Calculated properties

M-type LuTaO4 / an estimate of Ce³⁺'s light (PBEsol ΔSCF and a learned potential's force constants, scaled to measurement) / estimated Ce³⁺ 5d→4f emission energy: 2.70 eV